Computed values

| Crystal | Symmetry | System | observed | Functional | Remark | Work function [eV] |
|---|---|---|---|---|---|---|
| (10-10)-oriented omega-titanium surface | - | 12.9 Å film | Ti (P63/mmc): work function 4.33 eV | PBE | - | 3.34 |
| ZrSiS | P4/nmm | (100) surface, 8.8 Å film | - | LDA | - | 4.77 |
| PdAu | P4/nmm | (100) surface, 7.2 Å film | - | r2SCAN | - | 4.98 |
| (1 1 0)-oriented bcc tungsten surface | - | 9.0 Å film | work function 5.25 eV ((110) face, clean surface) | LDA | - | 5.08 |
| K5Ba2Sb3 (potassium barium antimonide) | - | (100)-cut slab, about 9 Å thick (on the ordered crystal's own axes) | - | LDA | - | 1.87 |
| corundum-type Ti2O3 | R-3c | (0001) surface, 4.6 Å film | Ti2O3 (R-3c): work function 3.9 eV (single crystal, (10-12) face, UHV cleaved) | PBEsol | - | 3.34 |
| PtAg3 | Pm-3m | (111) surface, 6.9 Å film | - | PBEsol | - | 5.04 |
| ZrSnS4 | P2/m | sheet, 4 layers | - | LDA | - | 6.63 |
| ruthenium(IV) oxide (RuO2) | P4_2/mnm | (0 0 1) slab, 6.2 Å film | RuO2 (P42/mnm): work function 5 eV | PBE+D2 | - | 4.40 |
| (11-20)-oriented intermetallic CoAg surface | R-3m | 8.0 Å film | - | PBEsol | - | 4.25 |
| Ti2CrN3 (titanium chromium nitride) | Immm | (0 1 0) slab, 6.3 Å film | - | PW91 | - | 3.24 |
| (1 1 0)-oriented BC8 germanium surface | - | 10.0 Å film, hydrogen-capped | - | PBE | - | 4.34 |
| (10-11)-oriented rhombohedral trinickel disulfide surface | - | 12.2 Å film | - | PBE | - | 4.64 |
| IrCuAl4 | I422 | (100) surface, 12.1 Å film | - | r2SCAN | - | 4.35 |
| ordered Zr0.5Ti0.5Se1.5Te0.5 | Pm | free-standing 2D crystal, 5 layers | - | PBE+D3(BJ) | doubtful | 5.04 |
| (1 1 1)-oriented fcc tin surface | - | 8.2 Å film | Sn (phase not stated): work function 4.4 eV (value at 0 K) | LDA | - | 3.79 |
| TiSnSe4 | P2/m | sheet, 1 layer | - | LDA | - | 5.96 |
| (0001)-oriented C40 vanadium disilicide surface | - | 4.2 Å film | VSi2 (P6222): work function 3.2 eV (298 K) | r2SCAN | - | 4.35 |
| GeBiSbTe4 | R3m | sheet, 2 layers | - | rev-vdW-DF2 | doubtful | 4.35 |
| theta-Al2Cu | I4/mcm | (100) surface, 6.1 Å film | - | PBE | - | 4.54 |
| ZrPtGe2 (zirconium platinum germanide) | Pmn2_1 | (1 0 0) slab, 6.2 Å film | - | PBE | - | 4.35 |
| MoReS4 (molybdenum rhenium sulfide) | - | free-standing 2D crystal | - | r2SCAN | - | 4.61 |
| intermetallic MgAl | - | (11-20)-cut slab, about 9 Å thick ({110} on the underlying cubic axes) | - | LDA | - | 3.74 |
| MnHgTe2 | R3m | (11-20) surface, 9.1 Å film | - | PBE | not the ground state | 4.36 |
| (11-20)-oriented TaGe2Sb surface | R3m | 7.3 Å film | - | PBE | - | 4.58 |
| palladium (Pd) | - | (111)-cut slab, about 13 Å thick, with Ru for the outermost Pd | - | PBEsol | - | 5.39 |
| Pd2PtCo3O6 (palladium platinum cobalt oxide) | - | (100)-cut slab, about 13 Å thick (on the ordered crystal's own axes) | - | PBE+U | - | 5.37 |
| iron thiogallate (FeGa2S4) | - | Sb_Fe center in a sheet, 1 in 4 | - | PBEsol | - | 4.08 |
| (0 0 1)-oriented intermetallic Ru2Ni2Cu surface | C2/m | 16.1 Å film | - | PBEsol | - | 5.06 |
| (11-20)-oriented B4N2PAs surface | P3m1 | 4.4 Å film | - | PBE | - | 5.16 |
| In2GaAl3As6 (indium gallium aluminum arsenide) | C2/m | (1 0 0) slab, 13.6 Å film | - | LDA | - | 4.57 |
| TiVWN3 (titanium vanadium tungsten nitride) | Amm2 | (0 1 0) slab, 5.7 Å film | - | PBE | - | 4.13 |